Calculated properties

We ran DFT (PBEsol) on ZnCdMg2O4 (space group R-3m) and found that its electron effective mass m* is 0.25 m_0.
We ran TASK on AgCuF6 (space group R-3) (+2.4% biaxial strain in the (11-20) plane) and found that its magnetic moment is 0.0 μ_B/atom.
When Mg2GeO4 (magnesium orthogermanate) (space group Imma) (+1% uniaxial strain along [001]) is calculated with DFT (PBEsol), the strain energy is 0.565 meV per atom and the uniaxial stress (+ tensile, − compressive) is 1.749 GPa.
When AlFe4Ge3 (space group Im-3m) is calculated with HSE06 hybrid DFT, the incompressibility is 229 GPa.
We ran DFT (PBEsol) on calcium ferrite-type strontium indate (-2% biaxial strain in the (010) plane) and found that its low-frequency dielectric constant is 14. Experimentally, unstrained SrIn2O4 (Pnma) has a static permittivity of 12.3 (polycrystal, 96.5% dense, microwave dielectric measurement).
When GaKTe2 (space group I4/mcm) is calculated with BEEF-vdW, the hole effective mass (harmonic mean over directions) is 0.644 m_0.
When LuVO4 (lutetium orthovanadate) (space group Cmcm) is calculated with r2SCAN meta-GGA, the calculated minimum direct band gap is 3.621 eV. Experiment gives LuVO4 (I41/amd) a band gap of 3.76 eV (optical absorption).
When PdPt4MgSb (space group P4/mmm) is calculated with r2SCAN meta-GGA, the ρph(300 K) in the ab plane is 10.32 micro-ohm cm, the phonon-limited resistivity along the c axis at 300 K is 9.888 micro-ohm cm, the λ is 0.200 and the electronic mean free path at T = 300 K is 17.10 nm.